TiMo (Pm-3m); optB88-vdW; energy of formation: -0.07 eV/atom
ordered Sn0.1Ge0.8Si0.1 (Cm), (001) biaxial strain, ε = -1.5%; SevenNet-0 (machine-learned potential); energy relative to the unstrained cell: 2.074 meV/atom; mean in-plane stress, positive in tension: -0.921 GPa
Sc2GaAlO6 (Cm), uniaxial strain ∥ [100]: -0.5%; PBEsol; mean electron mass: 0.50 m_e
GaAlO3 (R32); r²SCAN; calculated smallest direct gap: 5.105 eV; vs experimental value: GaAlO3 (alloy, R-3c): band gap 6.45 eV (film, XPS energy-loss onset)
LiC (Immm), +2% biaxial strain in (001), no Poisson relaxation; MACE-MPA-0 (machine-learned potential); energy relative to the unstrained cell: 4.970 meV/atom; mean in-plane stress, positive in tension: 3.147 GPa
B2AsSb (Pmm2); LDA; calculated band gap: 0.81 eV
KBaTi2O6 (P4/mmm), +2.4% biaxial strain in the (001) plane, other dimensions held; SevenNet-0 (machine-learned potential); energy relative to the unstrained cell: 16.23 meV/atom; mean in-plane stress, positive in tension: 8.180 GPa
HgTe (mercury telluride) (F-43m), uniaxial strain ∥ [110]: +0.8%; LDA (remark: without LO-TO splitting); top optical phonon: 118 cm-1; vs experimental value: HgTe (zinc blende, F-43m): highest zone-centre phonon 116 cm⁻¹ (film, 1.5 K, resonant Raman scattering)
NaLiTa2O6 (R3); PBEsol; static permittivity: 17.1
W2ReO9 (P-3m1); r²SCAN+rVV10; density of states within about 0.4 eV of the Fermi level: 0.144 states/eV per atom
LuGa2AlO6 (Cm), (001) biaxial strain, ε = -1.5%; PBE+D3(BJ); energy relative to the unstrained cell: 4.610 meV/atom; mean in-plane stress, positive in tension: -4.255 GPa
LaYO3 (R-3c); MACE-MPA-0 (machine-learned potential); volume: 15.8 Å³/atom
InCuSc2O4 (P-6m2); PBE; density: 4.971 g/cm³; mean distance to the nearest neighbour: 2.039 Å; lattice constant a: 3.213 Å; lattice constant c: 12.41 Å; mean distance from the Sc site to its 6 nearest neighbours: 2.128 Å
O3-sodium cobalt oxide (R-3m); GW (G0W0@PBEsol); calculated band gap: 1.71 eV
tetragonal barium titanate, (001) biaxial strain, ε = -0.75%; PBEsol; volume: 12.6 Å³/atom; vs experimental value: unstrained BaTiO3 (P4mm): volume 12.86 Å³/atom (diffraction)
NaPbZrNbO6 (F-43m); PBE; mean electron mass: 0.50 m_e
GeSiN2O (Cm), -1.5% biaxial strain in (001), no Poisson relaxation; PBE (remark: without LO-TO splitting); top optical phonon: 962 cm-1
ordered Hf0.5Zr0.5O2 (P-4m2), +4.5% [001]/[110] shear strain; GW (G0W0@PBE); calculated smallest direct gap: 6.039 eV
cubic LaAlO3 (Pm-3m), +1.5% biaxial strain in the (111) plane; PBE+D3(BJ); volume: 11.1 Å³/atom; vs experimental value: unstrained LaAlO3 (Pm-3m): volume 11.11 Å³/atom (diffraction)
TiSSe, sheet, using the HfSSe cell parameters; PBE; electron affinity: 5.44 eV
TaWN2 (P3m1), (0001) biaxial strain, ε = -0.8%; PBE; density of states within about 0.2 eV of the Fermi level: 0.623 states/eV per atom; energy relative to the unstrained cell: 1.620 meV/atom; mean in-plane stress, positive in tension: -2.384 GPa
titanium dioxide-II (Pbcn), (010) biaxial strain, ε = -1%; PBEsol; longest distance from Ti to its first shell of neighbours: 2.087 Å; strain normal to the (010) plane: 1.060 %
SrSe (strontium selenide) (Fm-3m), using the SrS cell parameters; PBE+D3(BJ) (remark: without LO-TO splitting); top optical phonon: 170 cm-1; vs experimental value: unstrained SrSe (Fm-3m): zone-centre TO phonon 141 cm⁻¹
P2Se3 (diphosphorus triselenide) (P21/c), +2.4% strain along the [100] axis, no transverse cell relaxation; PBE+D3(BJ); energy relative to the unstrained cell: 2.328 meV/atom; uniaxial stress, positive in tension: 1.465 GPa
NbSiC2 (P3m1), +1% biaxial strain in the (0001) plane; LAK; density of states within about 0.2 eV of the Fermi level: 0.289 states/eV per atom
Sn3S4Se2 (P-3m1), +1.5% biaxial strain in (0001), no Poisson relaxation; LDA; hole mass (harmonic mean over directions): 0.678 m_e
Al3PAs2 (Cmc21); PBEsol; lowest optical phonon at the zone centre (negative if imaginary): 74.16 cm⁻¹; mean electronic relative permittivity: 9.157; long-wavelength refractive index (mean over directions): 3.026
ordered PbS0.5Se0.5 (R-3m); LDA (VWN) (remark: doubtful: it includes the strain energy of another functional's geometry); energy relative to the Amm2 structure: -45.74 meV/atom
InGaAl2Sb4 (Pmm2); PET-OMAD-S (machine-learned potential) (remark: without LO-TO splitting); top optical phonon: 311 cm-1
TiSi3C4 (P3m1), (0001) biaxial strain, ε = +1.6%; PBE; volume: 11.4 Å³/atom
Mg2ZnCdO4 (P-4m2), uniaxial strain ∥ [110]: +2%; PBEsol (remark: doubtful); hole mass (harmonic mean over directions): 0.687 m_e
K2SnGeCl6 (Pm); r²SCAN; density: 2.664 g/cm³; mean distance to the nearest neighbour: 2.583 Å; lattice constant a: 5.714 Å; lattice constant b: 6.978 Å; lattice constant c: 7.844 Å; β of the conventional cell: 106.0 °